Simulation summary

monoclinic Ca2SiTe4 in P21/m, monoclinic / HSE06 / calculated band-gap energy 1.23 eV
monoclinic Sn3HfSSe7 in Cm, monoclinic, ε_[010] = +1%, uniaxial / HSE06 / calculated band-gap energy 0.55 eV
hexagonal Y3Ni2MnAl3 in P-62m, hexagonal, -2.25% (0001) biaxial strain, out-of-plane dimension fixed / PBEsol+DMFT / calculated band-gap energy 0.00 eV
hexagonal BaZrAs2 in P63/mmc, hexagonal, under biaxial strain of +1% in the (10-10) plane / LDA / calculated band-gap energy 0.00 eV
monoclinic Pb4Si7C in Pm, monoclinic / HSE06 / calculated band-gap energy 0.00 eV
monoclinic Hf2CoAl4 in Cm, monoclinic / r²SCAN / calculated band-gap energy 0.00 eV
tetragonal Fe6Co2PtNi in P4mm, tetragonal / HSE06 / calculated band-gap energy 0.00 eV
SnGeSeTe in R3m, -1% biaxial strain in the (10-10) plane / Hartree-Fock / calculated band-gap energy 4.24 eV
monoclinic C6H4Br2S in P21/c, monoclinic, under 1.5 GPa pressure / r²SCAN+D3(BJ) / calculated band-gap energy 2.64 eV
tetragonal Zr2Pt2GaBi in I-42d, tetragonal, under biaxial strain of +1% in the (110) plane / PBEsol / calculated band-gap energy 0.86 eV
rhombohedral CdSn3S3Se in R3m, rhombohedral, using the CdPb3S3Se cell parameters / HSE06 / calculated band-gap energy 0.95 eV
tetragonal InS in I4/mmm, tetragonal, under 1.5 GPa pressure / HSE06 / calculated band-gap energy 0.67 eV [measured: InS (orthorhombic, Pnnm) at ambient pressure: band gap = 2.11 eV (single crystal, 10 K, optical absorption)]
orthorhombic Zr8Co3Cu in C222, orthorhombic, under biaxial strain of -1% in the (010) plane / PBEsol / calculated band-gap energy 0.00 eV
monoclinic Sr2WTiO6 in C2/m, monoclinic, ε_[100] = -2.4%, uniaxial / HISS / calculated band-gap energy 0.00 eV
tetragonal K2PtI6 in P4/mnc, tetragonal / PBEsol / calculated band-gap energy 0.85 eV [measured: optical gap = 1.36 eV (powder)]
rhombohedral Sc2InGaO6 in R3, rhombohedral, ε_[11-20] = +0.75%, uniaxial / HSE06 / calculated band-gap energy 4.86 eV
C8H20Cu2I2N4S4 in P-1, at 1 GPa / DD-RSH-CAM (remark: doubtful: the cell may not be fully relaxed) / calculated band-gap energy 4.69 eV
ferrocene (C10H10Fe) in P21/c, monoclinic, under 4 GPa pressure / evGW0@r²SCAN / calculated band-gap energy 4.98 eV
rhombohedral PbZnTe2 in R3m, rhombohedral / HSE06+D3 / calculated band-gap energy 1.16 eV
trigonal Ga7AlN4P4 in P3m1, trigonal / HSE06 / calculated band-gap energy 0.00 eV
triclinic Ni2BrCl3 in P-1, triclinic, 50% unlike-species pairs, P-1 ordering / LDA / calculated band-gap energy 0.00 eV
trigonal NaTiS2 in P-3m1, trigonal, under 15 GPa pressure / HSE06 / calculated band-gap energy 0.00 eV
monoclinic Ba2SnSe2S2 in P21/m, monoclinic / HSE06 / calculated band-gap energy 2.81 eV
Nb2S3Te, isolated sheet, uniaxially strained by +1.6% along a shortest lattice vector, transverse dimensions unchanged / PBEsol / calculated band-gap energy 0.00 eV
monoclinic C14H10N2 in P21/c, monoclinic, under 0.5 GPa pressure / rVV10 / calculated band-gap energy 2.46 eV
BaAlTe2F in P4/mmm / HSE06 / calculated band-gap energy 0.00 eV
tetragonal Ba2SnGeO6 in P4/mmm, tetragonal, under biaxial strain of -1.2% in the (001) plane / optB86b-vdW / calculated band-gap energy 0.37 eV
monoclinic SnGeO2 in Pc, monoclinic, under biaxial strain of +1% in the (010) plane / LDA / calculated band-gap energy 1.62 eV
tetragonal HfTiN2H2 in P4mm, tetragonal / rSCAN / calculated band-gap energy 0.00 eV
tetragonal Ba4Ir4Ga2SiGe in I4mm, tetragonal / HSE06 / calculated band-gap energy 0.00 eV
orthorhombic WPtGe in Pnma, orthorhombic / HSE12s+SOC / calculated band-gap energy 0.00 eV
monoclinic Y2CuAgSe4 in Pm, monoclinic / optB88-vdW / calculated band-gap energy 1.33 eV